Simulation summary

Crystal & Space group & Case & Theory & Remark & Result & experimental value \\
\hline
TlInBi2 & Pmma & (100) surface, 7.2 Å film & r2SCAN & - & work function 4.08 eV & - \\
hexagonal antiperovskite LiBa$_3$N & - & Al substituting for Li (Al$_{\mathrm{Li}}$), 1 in every 6 substituted & r2SCAN & - & energy of substitution -0.08 eV & - \\
GeBiSbTe₄ & C2/m & neutral Te-on-Ge antisite defect (site 1 of 2), 42-atom cell, chemical potentials of the pure elements & rVV10 & - & E$_f$ 0.97 eV & - \\
GaBP$_2$ & #115 & (1 0 0) facet, film thickness 5.3 Å & PBE & - & surface energy 0.98 J/m² & - \\
BiSb$_3$Se$_4$Te$_2$ & - & 2D slab & LAK & - & calculated max. energy gap near E$_F$ 1.203 eV; calculated E$_{gap}$ (HOMO-LUMO) 1.203 eV & - \\
MnBi$_2$Se$_2$Te$_2$ & #166 & - & LDA & doubtful: it includes the strain energy of another functional's geometry & E$_{form}$ -0.20 eV per atom & - \\
SnSe$_2$ & #227 & (0 0 1) facet, film thickness 5.5 Å & HSE06@PBE & - & calculated E$_{gap}$ 1.39 eV & bulk SnSe2 (P-3m1): optical gap 1.21 eV (300 K, piezoreflectance) \\
Mn$_2$AlB$_2$ MAB phase & - & - & PBEsol & - & magnetic moment per atom 0.14 μB per atom & - \\
Mg$_2$AgAu & #123 & - & SevenNet-l3i5 (machine-learned potential) & - & G$_{Hill}$ 11.29 GPa; polycrystalline Young's modulus (Hill) 32.18 GPa & - \\
Sn$_2$Sb$_2$Te$_5$ & #8 & - & PBEsol & - & E$_{form}$ -0.15 eV per atom & - \\
GeSi2N4 & R3m & neutral Si vacancy (4-fold site), 28-atom cell, from the pure elements & MACE-MPA-0 (machine-learned potential) & - & E$_f$ 7.67 eV & - \\
YSc$_3$B$_8$ & #191 & - & vdW-DF-C09 & - & calculated E$_{gap}$ 0.00 eV & - \\
Tl$_2$CdSnTe$_4$ & #121 & (1 0 0) facet, film thickness 13.0 Å & r2SCAN+rVV10 & - & ionization potential 5.62 eV & - \\
α-ZrSi & - & W substituting for Zr (W$_{\mathrm{Zr}}$), 12.5% W-doped & PBEsol & - & a-axis lattice constant 6.837 angstrom; b-axis lattice constant 3.758 angstrom; c-axis length 5.221 angstrom; avg. dopant–NN distance (7 neighbors) 2.690 angstrom; change in average atomic volume -2.946 % & - \\
Ta$_3$In$_5$ & #229 & - & PBE & - & average DOS within approximately ±0.4 eV of the Fermi level 0.827 states/eV per atom & - \\
InAl$_3$As$_2$Sb$_2$ & #25 & - & LDA & - & CBM effective mass 0.10 m₀ & - \\
KI & Fm-3m & (001) surface, 14.4 Å film & PW91 & - & calculated E$_g$ (direct) 3.916 eV & bulk KI (rocksalt, Fm-3m): band gap 6.0 eV \\
Ga3AsSb2 & I-4m2 & (100) surface, 4.2 Å film & r2SCAN & - & ⟨d$_{NN}$⟩ 2.513 angstrom; distance between the top and bottom atomic planes of the slab 3.176 angstrom; minimum interatomic distance 2.387 angstrom & - \\
InGaAlAs$_3$ & #156 & (11$\bar{2}$0) facet, film thickness 8.3 Å & PBE & - & EA 3.91 eV & - \\
PtCu$_5$ & #12 & - & PBE & - & minimum interatomic distance 2.592 angstrom & - \\
La$_4$Pt$_4$Bi$_3$Sb & #215 & - & MACE-MPA-0+D3(BJ) (machine-learned potential) & - & mean atomic volume 26.6 Å3/atom & - \\
GeSiO4 & Cmmm & (010) surface, 15.3 Å film & PBEsol & - & ⟨d$_{NN}$⟩ 1.809 angstrom; distance between the top and bottom atomic planes of the slab 14.67 angstrom; minimum interatomic distance 1.710 angstrom & - \\
ZnGeO$_3$ ilmenite & - & Ga substituting for Ge (Ga$_{\mathrm{Ge}}$), 25% Ga-doped & PBE+D3(BJ) & - & net spin magnetic moment per cell 1 Bohr magnetons; maximum spin magnetic moment on a single atom 0.146 Bohr magnetons & - \\
NaNO2 & Imm2 & C substituting for O, 1 in 16 & LDA & doubtful: it includes the strain energy of another functional's geometry & energy of substitution 3.74 eV & - \\